DFT results

compound, symmetry, case, functional, remark, result, observed
indium(II) sulfide, C2/m, (001) in-plane biaxial strain of +0.5%, r2SCAN+rVV10, -, wavenumber of the lowest-lying optical phonon at the Brillouin zone centre (negative if imaginary) 61.72 cm⁻¹, -
alpha-NiS, P63/mmc, "+2% uniaxial strain along [1-100], other dimensions held", LDA, -, wavenumber of the lowest-lying optical phonon at the Brillouin zone centre (negative if imaginary) 84.51 cm⁻¹, -
NbAg, P4/mmm, -, r2SCAN, -, heat of formation 0.29 eV atom⁻¹, -
Sc2Se2Te, -, sheet, RPBE, -, conduction band minimum below the vacuum level 4.42 eV, -
LuZrPt4, F-43m, -, PET-OMat-S (machine-learned potential), -, V/N 18.0 A^3/atom, -
B2NP, P-3m1, -, rVV10, -, wavenumber of the lowest-lying optical phonon at the Brillouin zone centre (negative if imaginary) 18.90 cm⁻¹, -
ThIrIn, P-62m, -, MACE-MPA-0 (machine-learned potential), -, polycrystalline shear modulus in the Voigt-Reuss-Hill approximation 39.10 GPa; Young's modulus (Voigt–Reuss–Hill average) 106.1 GPa; elastic stiffness coefficient c11 165.4 GPa; elastic stiffness coefficient c12 93.63 GPa; elastic stiffness coefficient c13 107.5 GPa; elastic stiffness coefficient c33 163.2 GPa, -
MgZnO2, R-3m, (0001) in-plane biaxial strain of -1.6%, PBE0@PBE, -, calculated smallest valence-to-conduction band gap at the same k-point 5.377 eV, "MgZnO2 (alloy, P63mc): band gap 4.5 eV (film)"
zinc blende gallium(III) nitride, -, (110) in-plane biaxial strain of -2.4%, GW (G0W0@PBE), -, calculated smallest valence-to-conduction band gap at the same k-point 3.026 eV, "unstrained GaN (zincblende, F-43m): band gap 3.3 eV (0 K, direct)"
sodium octafluoroprotactinate, I4/mmm, under uniaxial strain of +1.2% in the [001] direction, SevenNet-l3i5 (machine-learned potential), -, E(ε) − E(0) 0.498 meV per atom; applied uniaxial stress (σ > 0 for tension) 0.949 GPa, -
In3GaO6, R3, (11-20) in-plane biaxial strain of +2.4%, PBEsol, -, CBM effective mass 0.15 m₀, -
Nb5C2N3, R-3m, -, PBE, -, elastic stiffness coefficient c44 172.8 GPa, -
cadmium metasilicate, Pmn21, -, PBE, -, calculated band-gap energy 1.78 eV, "CdSiO3 (P21/c): band gap 5.1 eV (powder, 10 K, synchrotron UV-VUV luminescence excitation edge)"
2H-gallium(III) arsenide, -, under uniaxial strain of -2.4% in the [1-100] direction, Tersoff (force field), -, E(ε) − E(0) 4.233 meV per atom; applied uniaxial stress (σ > 0 for tension) -2.502 GPa, -
LiRh2As, Fm-3m, at p = 12 GPa, PBEsol, -, wavenumber of the lowest-lying optical phonon at the Brillouin zone centre (negative if imaginary) 201.6 cm⁻¹, -
Hf2Zr3CN4, R-3m, -, LDA, -, DOS near E_F (about ±0.2 eV) 0.301 states/eV per atom, -
CaCu3Sn4O12, Im-3, on the lattice of CaCu3Ru4O12, PBE, -, magnetic moment 0.15 μB/atom, -
boron nitride, P-6m2, starting model isostructural with WC, rev-vdW-DF2, -, heat of formation 1.17 eV atom⁻¹, "BN (hexagonal, P63/mmc): formation enthalpy -60.2 kcal/mol (298 K, fluorine combustion calorimetry)"
MoCrSn4, P6222, -, PBE, -, heat of formation 0.08 eV atom⁻¹, -
CoZnAl, F-43m, -, rSCAN, -, heat of formation 0.08 eV atom⁻¹, -
Zr2V2GeSi, P4mm, -, PET-OMat-S (machine-learned potential), without LO-TO splitting, highest phonon wavenumber at q = 0 (without LO–TO splitting) 355 cm⁻¹, -
KCdVF7, Cmcm, -, PBE+U, -, heat of formation -2.90 eV atom⁻¹, -
Mg2TiGeO6, R3, -, MACE-MPA-0 (machine-learned potential), -, "elastic stiffness coefficient c44 79.16 GPa; Poisson's ratio (Hill) 0.276; longitudinal sound velocity v_l (polycrystalline) 7.893 km/s; speed of sound (shear waves, polycrystal) 4.388 km/s; elastic Debye temperature θ_D 669.2 K", -
Pt2SSe3, P3m1, under uniaxial strain of +1.2% in the [11-20] direction, PBE+D3(BJ), doubtful, DOS near E_F (about ±0.2 eV) 0.205 states/eV per atom, -